DFT results

Calculations on AsGaNi2 (Pmc2_1) (under biaxial strain of +2% in the (001) plane) with MACE-MPA-0 (machine-learned potential) yield an atomic volume of 14 Å3/atom.
With GGA-PBEsol, we obtain for Ge2SeSnTe2 (P3m1) (under biaxial strain of -0.75% in the (0001) plane) an atomic volume of 26 Å3/atom.
With PBE+U, we obtain for Cs3O8TbV2 (P2_1/m) an atomic volume of 20 Å3/atom.
Calculations on 3R-molybdenum disulfide (under biaxial strain of +0.75% in the (0001) plane) with GFN1-xTB (tight binding) (remark: doubtful: it relaxed to a cell whose proportions differ from the given one's by over 8%) yield an atomic volume of 18 Å3/atom. As measured, unstrained MoS2 (R3m) has a volume of 17.61 Å³/atom (diffraction).
With r²SCAN, we obtain for GeN3P (Amm2) an atomic volume of 12 Å3/atom.
Calculations on S3SeW2 (Pm) with GFN1-xTB (tight binding) yield an atomic volume of 17 Å3/atom.
With GGA-PBEsol, we obtain for La2Ni4Zn3Ge3 (P6/mmm) (-1.2% biaxial strain in the (0001) plane) an atomic volume of 16 Å3/atom.
Calculations on MgCdB4H16 (Cmm2) with GGA-PBEsol yield an atomic volume of 9 Å3/atom.